## monoclinic Mo8TaW2(001) surface (space group C2/m), 5.9 Å thick film
HSE06 results
remark: doubtful: it includes the strain energy of another functional's geometry
E_surf: 3.78 J/m²

## cubic CoInIrSc (space group F-43m)
r²SCAN results
cell volume per atom: 15.7 A^3/atom

## tetragonal Ag2Cu2S4Ti (space group I-42m), Sb replacing S, 1 of 16 replaced
PBEsol results
remark: doubtful
M_tot per cell: 0.332 μ_B
highest spin moment of any atom: 0.046 μ_B

## Hf2S (space group P63/mmc)
r²SCAN+SOC results
remark: doubtful: it includes the strain energy of another functional's geometry
formation energy: -1.18 eV/atom

## hexagonal ordered ZrBr1.5Cl1.5 (space group P-62m), neutral Zr antisite on the Br site, 24-site supercell
LDA results
calculated occupied-unoccupied gap: 0.000 eV

## cubic InPdRhY (space group F-43m), Au replacing Rh, 1 of 8 replaced
N12 results
DOS within ~0.4 eV of EF: 0.610 states/eV per atom

## monoclinic zinc diarsenide, Sb replacing Zn (site 2 of 2), 1 of 8 replaced
LDA results
calculated occupied-unoccupied gap: 0.000 eV

## HfCo4Ag (space group F-43m), Pb substituting for Ag, 1 in 4
r²SCAN results
cell length a: 6.869 Å
average distance from the dopant site to its 16 nearest neighbors: 2.925 Å
per-atom volume change ΔV/V0: 1.740 %

## CMn2Zn, (11-20)-oriented slab, around 8 Å in thickness, indices relative to the ordered structure's axes, outermost Mn exchanged for Fe
HSE06 results
DOS within ~0.2 eV of EF: 0.258 states/eV per atom
spin polarisation near the Fermi level: 0.25 %
highest spin moment of any atom: 2.876 μ_B

## orthorhombic Ca2Ge3Ir4Zn (space group C222)
r²SCAN results
DOS within ~0.4 eV of EF: 0.352 states/eV per atom

## CrB-type NbB (space group Cmcm)
r²SCAN results
cell volume per atom: 11.4 A^3/atom
expt.: volume 11.39 Å³/atom (diffraction)

## trigonal Fe8GaNbTa2 (space group P3m1), neutral missing Ta atom (next to 12 Fe, 3 Ga and 1 Nb), 36-site supercell
PBEsol results
remark: doubtful
DOS within ~0.4 eV of EF: 1.187 states/eV per atom
spin polarisation near the Fermi level: -2.96 %
highest spin moment of any atom: 1.275 μ_B

## tetragonal CoFe6Ge (space group P4/mmm), Ga replacing Co, 1 of 4 replaced
r²SCAN results
cell length a: 4.036 Å
cell parameter along the c axis: 5.856 Å
average distance from the dopant site to its 8 nearest neighbors: 2.519 Å
per-atom volume change ΔV/V0: 0.496 %

## La2PdNiSb2 (space group P-6m2)
PET-OMat-S (machine-learned potential) results
Hill-averaged shear modulus GH: 29.07 GPa
Hill-averaged Young's modulus: 77.51 GPa
elastic tensor component C11: 136.8 GPa
elastic tensor component C12: 85.39 GPa
elastic tensor component C13: 54.28 GPa
elastic tensor component C33: 81.08 GPa

## orthorhombic BiCaLi(010) surface (space group Pnma), 11.7 Å thick film
HSE06 results
calculated Eg: 0.87 eV

## triclinic BO3Sb (space group P-1), 2D sheet, thickness of 2 layers
HSE06+D3(BJ) results
calculated lowest direct bandgap: 4.922 eV